* In$_{2}$GeS [Pmm2, No. 25]: DFT-PBEsol theoretical E$_{g}$ 0.0 eV
* Pb$_{2}$TeSe$_{6}$ [P-31m, No. 162]: r2SCAN+D3(BJ) V/N 26 Å^3/atom
* AlBiO$_{3}$ [C2/m, No. 12], under biaxial strain of +1% in the (001) plane: HSE06+BSE 589 nm reflectivity 17.13 %, 589 nm refractive index 2.412
* Ti$_{2}$S [P6$_{3}$/mmc, No. 194]: WC+SOC DOS near E$_{F}$ (about ±0.2 eV) 0.732 states/eV per atom
* LiY$_{2}$RuO$_{6}$ [C2/m, No. 12]: DFT-HSE06 largest atomic spin magnetic moment 2.158 μ_B
* CuNi$_{2}$In$_{2}$ [P-3m1, No. 164], in the CuAu$_{2}$In$_{2}$ lattice: DFT-PBEsol DOS near E$_{F}$ (about ±0.2 eV) 0.690 states/eV per atom
* wurtzite mercury telluride: WC single-crystal elastic constant C44 11.21 GPa, Poisson's ratio (Voigt–Reuss–Hill average) 0.354, speed of sound (longitudinal, polycrystalline) 2.749 km s⁻¹, polycrystalline transverse sound velocity 1.307 km s⁻¹, θ$_{D}$ from the mean sound velocity 134.2 K; vs experiment: HgTe (F-43m): Poisson's ratio = 0.344 (isotropic average of measured elastic constants), longitudinal speed of sound = 2.76 km/s (298 K); HgTe (sphalerite, F-43m): Debye temperature = 142 K (0 K)
* calcium scandate [Pnma, No. 62]: DFT-PBEsol V/N 12 Å^3/atom; vs experiment: volume = 12.20 Å³/atom (diffraction)
* C$_{5}$N$_{4}$ [R3c, No. 161], under 2 GPa: HSE06+D3 conduction-band effective mass 1.79 m_0
* Zr4GeCdC2 [P-6m2]: DFT-HSE06 (remark: doubtful: it includes the strain energy of another functional's geometry) formation energy per atom -0.8 eV atom⁻¹
* Y$_{3}$PS$_{2}$ [C2/m, No. 12], Immm ordering: MACE-MPA-0 (machine-learned potential) V/N 22 Å^3/atom
* TiNb4 [C2/m], +0.8% uniaxial strain along [100]: DFT-r2SCAN DOS near E$_{F}$ (about ±0.2 eV) 1.328 states/eV per atom, strain energy 0.390 meV/atom, uniaxial stress (+ tensile, − compressive) 1.085 GPa
* Pd$_{2}$NiSi$_{4}$ [C2/m, No. 12], +1.6% axial strain in the [100] direction: DFT-r2SCAN V/N 15 Å^3/atom
* Pb3FeNb2O9 [P-3m1], on the lattice of Ba3FeNb2O9: DFT-r2SCAN spin polarization ratio near the Fermi energy -84.63 %, largest atomic spin magnetic moment 3.694 μ_B
* IrIn6O12 [R-3], +0.5% uniaxial strain along [0001]: MACE-MPA-0+D3(BJ) (machine-learned potential) V/N 13 Å^3/atom
* ZnCdTe$_{2}$ [P-4m2, No. 115]: RS-DDH theoretical E$_{g}$ 1.6 eV
* L10 PtFe [P4/mmm]: DFT-PBEsol (remark: not the ground state) lattice parameter a 2.701 Å, c lattice constant 3.650 Å, ρ 15.65 g cm⁻³, average nearest-neighbor distance 2.642 Å; vs experiment: a = 2.722, c = 3.7 Å; PtFe (tetraferroplatinum, P4/mmm): density = 15.07 g/cm³
* GeNiSi [Pnma]: DFT-r2SCAN formation energy per atom -0.1 eV atom⁻¹
* MoCo$_{4}$Al$_{5}$ [P4/mmm, No. 123]: MACE-MPA-0 (machine-learned potential) V/N 12 Å^3/atom
* CoNiGe2Si2 [R3m], +2% biaxial strain in the (0001) plane: DFT-r2SCAN DOS near E$_{F}$ (about ±0.2 eV) 0.204 states/eV per atom, strain energy 8.963 meV/atom, half-trace of the in-plane stress tensor (compression negative) 5.258 GPa
* CH$_{4}$N$_{2}$O [P-42$_{1}$m, No. 113], under 3 GPa: vdW-DF3-opt1 conduction-band effective mass 0.77 m_0
* zinc sulfide [P6$_{3}$mc, No. 186], under 7.5 GPa: DFT-r2SCAN theoretical direct band gap 3.108 eV; vs experiment: ZnS (β, F-43m) at ambient pressure: band gap = 3.6 eV (0 K)
* Pt$_{12}$Ni$_{2}$Ru [I4/m, No. 87]: BEEF-vdW magnetization M 0.2 Bohr magnetons per atom
* SrCuSeF [P4/nmm, No. 129]: DFT-PBEsol formation energy per atom -2.1 eV atom⁻¹
* CaFeIrGe2 [I-4m2], +0.75% biaxial strain in the (100) plane: DFT-PBEsol V/N 17 Å^3/atom
* Cu₃K₂P₂Rb [R3̄m, No. 166]: DD-PBE0+SOC theoretical E$_{g}$ 2.2 eV
* Co$_{3}$AgCu$_{2}$ [P3m1, No. 156]: DFT-r2SCAN V/N 12 Å^3/atom
* TiSn$_{3}$SSe$_{7}$ [Pm, No. 6], under biaxial strain of -2.4% in the (001) plane: r2SCAN+rVV10 theoretical E$_{g}$ 0.0 eV
* Ta$_{2}$IrAl$_{3}$ [P6$_{3}$/mmc, No. 194]: PET-MAD-S 1.6 (machine-learned potential) B$_{0}$ 166 GPa
* MgNiGe$_{2}$ [Cmcm, No. 63]: PBEsol+DMFT highest long-lived on-site d-electron moment in the paramagnetic (PM) phase 0.042 μ_B, largest instantaneous d-electron local moment 0.948 μ_B, quasiparticle mass renormalization 1.109
* NaBaHgBi [F-43m, No. 216], under biaxial strain of +0.5% in the (111) plane: DFT-HSE06 lattice parameter a 8.168 Å, ρ 6.948 g cm⁻³, average nearest-neighbor distance 3.503 Å, shortest center-to-vertex distance in the Ba coordination polyhedron 3.530 Å, largest Ba–ligand distance in the first coordination shell 3.539 Å, strain component in the direction normal to (111) -0.479 %
* Ti$_{4}$TaCrC$_{4}$ [P3m1, No. 156]: DFT-r2SCAN magnetization M 0.2 Bohr magnetons per atom